Computed values

With PET-OMat-S+D3(BJ) (machine-learned potential), we obtain for indium monotelluride (space group P-6m2) ((0001) in-plane biaxial strain of +1.5%) a lowest zone-center optical phonon frequency (negative if imaginary) of 19.08 cm⁻¹.
Calculations on 2H-WSSe ((0001) in-plane biaxial strain of +2%) with PBE+D3(BJ) yield a lowest zone-center optical phonon frequency (negative if imaginary) of 26.65 cm⁻¹, a direction-averaged optical dielectric constant of 12.66 and a n_∞ (orientational average) of 3.558.
Calculations on Sn₅S₉Se (space group P3m1) with MACE-MPA-0+D3(BJ) (machine-learned potential) yield a lowest zone-center optical phonon frequency (negative if imaginary) of 15.91 cm⁻¹.
With PBE+D3(BJ), we obtain for rocksalt potassium fluoride (-1% [001] uniaxial strain) a lowest zone-center optical phonon frequency (negative if imaginary) of 179.5 cm⁻¹, a direction-averaged optical dielectric constant of 1.989, a n_∞ (orientational average) of 1.410 and a refractive index difference n_e − n_o of 0.000. Experiment gives unstrained KF (Fm-3m) an electronic permittivity of 1.85 and a refractive index of 1.352 (single crystal, at 589 nm, 298 K).
With PET-MAD-S 1.6 (machine-learned potential), we obtain for B2 ruthenium aluminide (space group Pm-3m) (-1.2% [110] uniaxial strain) a lowest zone-center optical phonon frequency (negative if imaginary) of 314.2 cm⁻¹.
With PET-OMAD-S (machine-learned potential), we obtain for zinc silicon nitride (space group R3m) ((0001) in-plane biaxial strain of -0.8%) a lowest zone-center optical phonon frequency (negative if imaginary) of 162.6 cm⁻¹.
Calculations on Ni₄Nb (space group I4/m) with MACE-MPA-0 (machine-learned potential) yield a lowest zone-center optical phonon frequency (negative if imaginary) of 157.5 cm⁻¹.
Calculations on TiZrBa₂O₆ (space group I4/mmm) (with the lattice vectors of Sr₂ZrTiO₆) with GGA-PBEsol yield a lowest zone-center optical phonon frequency (negative if imaginary) of 100.2 cm⁻¹, a direction-averaged optical dielectric constant of 5.668, a n_∞ (orientational average) of 2.381 and a refractive index difference n_e − n_o of -0.013.
With GGA-PBE, we obtain for Cd2Zn2Se3Te (space group Pmm2) (+1.2% shear strain between [001] and [010]) a lowest zone-center optical phonon frequency (negative if imaginary) of 38.40 cm⁻¹.
With GGA-PBEsol, we obtain for Al6PAs2Sb3 (space group P3m1) (+2.25% biaxial strain in the (0001) plane, other dimensions held) a lowest zone-center optical phonon frequency (negative if imaginary) of 36.59 cm⁻¹.
With PET-MAD-S 1.6 (machine-learned potential), we obtain for TaHfN₂ (space group P4/nmm) a lowest zone-center optical phonon frequency (negative if imaginary) of 64.74 cm⁻¹.
With GGA-PBE, we obtain for tetragonal zirconia ((110) in-plane biaxial strain of +0.75%) a lowest zone-center optical phonon frequency (negative if imaginary) of 57.78 cm⁻¹, a direction-averaged optical dielectric constant of 5.468 and a n_∞ (orientational average) of 2.338. Experiment gives ZrO2 (tetragonal, P42/nmc) a refractive index of 2.05 (film, visible region, approximate). Experiment gives unstrained ZrO2 (tetragonal, P42/nmc) an electronic permittivity of 4.9 (orientation average).
Calculations on ZnCdSrAs₂ (space group P3m1) with GGA-PBEsol yield a lowest zone-center optical phonon frequency (negative if imaginary) of 57.37 cm⁻¹.
Calculations on SiGe (space group P2₁/m) ((001) in-plane biaxial strain of -1%) with GGA-PBEsol yield a lowest zone-center optical phonon frequency (negative if imaginary) of 75.96 cm⁻¹.
With CHGNet 0.3.0 (machine-learned potential), we obtain for β-TaNO (space group P2₁/c) (-3.6% [001] uniaxial strain, lateral dimensions fixed) a lowest zone-center optical phonon frequency (negative if imaginary) of 96.62 cm⁻¹.
With MACE-MPA-0 (machine-learned potential), we obtain for a two-dimensional crystal of germanium monosulfide a lowest zone-center optical phonon frequency (negative if imaginary) of 82.75 cm⁻¹.
Calculations on AgNiAu₂ (space group F-43m) with r²SCAN yield a lowest zone-center optical phonon frequency (negative if imaginary) of 105.5 cm⁻¹.
Calculations on Al₂NiRh (space group P4/mmm) (-3.6% (001) biaxial strain, out-of-plane dimension fixed) with PET-OMat-S (machine-learned potential) yield a lowest zone-center optical phonon frequency (negative if imaginary) of 167.8 cm⁻¹.
With PET-OMAD-S (machine-learned potential), we obtain for Y6ScGaN8 (space group C2/m) a lowest zone-center optical phonon frequency (negative if imaginary) of -59.82 cm⁻¹.
With LDA, we obtain for Ni₂Sc (space group Fd-3m) a lowest zone-center optical phonon frequency (negative if imaginary) of 112.9 cm⁻¹.
Calculations on RuFe2Co (space group P4/mmm) with SevenNet-0 (machine-learned potential) (remark: doubtful: it relaxed to a cell whose proportions differ from the given one's by over 8%) yield a lowest zone-center optical phonon frequency (negative if imaginary) of 159.4 cm⁻¹.
Calculations on TaGaC₂ (space group P3m1) with PET-OMAD-S (machine-learned potential) yield a lowest zone-center optical phonon frequency (negative if imaginary) of 34.77 cm⁻¹.
With PET-OMAD-S (machine-learned potential), we obtain for Hg2Cd (space group I4/mmm) (on the lattice of Hf2Cd) a lowest zone-center optical phonon frequency (negative if imaginary) of 28.47 cm⁻¹.
With MACE-MPA-0 (machine-learned potential), we obtain for SrSnO3 (space group Pm-3m) (at 20 GPa) a lowest zone-center optical phonon frequency (negative if imaginary) of 108.9 cm⁻¹.